Simulation summary

ScBe₅ in #191 by vdW-DF-cx -> bulk modulus B0 112 GPa
GeHf₅N₈ in #6 by PBEsol -> εs 14.2
Sn₂Au₂CuAg in #71, +1.5% uniaxial strain parallel to [001] by PBE -> lattice parameter along the a axis 4.005 Å, cell length b 4.270 Å, unit-cell parameter c 13.99 Å, ρ 11.15 g/cm3, average distance from each atom to its closest neighbor 2.788 Å, minimum distance from Sn to its nearest neighbors 2.803 Å
hexagonal-diamond Ge, biaxially strained by +1.2% in the (0001) plane by rev-vdW-DF2 (remark: without LO-TO splitting) -> top zone-centre optical mode 279 cm^-1; vs measured: unstrained Ge (4-layer polytype, P63/mmc): highest zone-centre phonon = 299 cm⁻¹ (powder, Raman)
Ga₂In₂Se₃Te in #156, [11̄00]–[0001] shear strain: +2.25% by rev-vdW-DF2 -> E(ε) − E(0) 0.401 meV/atom, shear stress σs 0.197 GPa
HfZrTiSe6 in P3m1 by PBEsol -> volume per atom 20.4 Å^3/atom
LiScO2 in P41212 by PBEsol -> calculated band gap Eg 4.26 eV
AuAg9InSn in P4mm, -2% uniaxial strain along [001] by PBE -> DOS within ~0.4 eV of EF 0.292 states/eV per atom, E(ε) − E(0) 0.879 meV/atom, uniaxial stress (tension positive) -0.766 GPa
δ2-MoN by PBEsol -> lattice parameter along the a axis 2.833 Å, unit-cell parameter c 5.640 Å, ρ 9.317 g/cm3, average distance from each atom to its closest neighbor 2.159 Å, minimum distance from N to its nearest neighbors 2.159 Å, longest N–X distance (X = first-shell neighbor) 2.159 Å; vs measured: MoN (phase not stated): density = 9180 kg/m³, or 9.18 g/cm³
Ga₄AsSb₃ in #8, at a pressure of 1 GPa by r2SCAN -> longest As–X distance (X = first-shell neighbor) 2.521 Å, ΔV/V -1.667 %
Pd₄GeSi in #174, -2.25% equibiaxial strain in (0001), other strain components zero by r2SCAN -> average distance from each atom to its closest neighbor 2.455 Å, minimum distance from Ge to its nearest neighbors 2.414 Å, longest Ge–X distance (X = first-shell neighbor) 2.696 Å
WO₃ in #63 by r2SCAN -> volume per atom 14.0 Å^3/atom; vs measured: WO3 (P21/c): volume = 13.22 Å³/atom (diffraction)
GeSi₄C₅ in #119 by GFN1-xTB (tight binding) -> elastic stiffness coefficient c33 319.6 GPa, elastic stiffness coefficient c44 167.4 GPa, Hill-averaged Poisson ratio 0.226, empirical-model Hv 19.89 GPa, polycrystalline longitudinal sound velocity 10.24 km/s, shear sound speed (polycrystalline) 6.091 km/s
ZnCdPBr in #8 by PBE -> DOS within ~0.4 eV of EF 0.070 states/eV per atom
Nb₄SrBaO₁₂ in #10 by MACE-MPA-0+D3(BJ) (machine-learned potential) -> frequency of the lowest Γ-point optical mode (negative values denote imaginary frequencies) -96.66 cm^-1
2H-WS₂, biaxially strained by +3% in the (0001) plane by r2SCAN+rVV10 (remark: without LO-TO splitting) -> top zone-centre optical mode 426 cm^-1; vs measured: WS2 (P63/mmc): highest zone-centre phonon = 438 cm⁻¹ (at 300 K, by infrared reflectance, on a pressed pellet)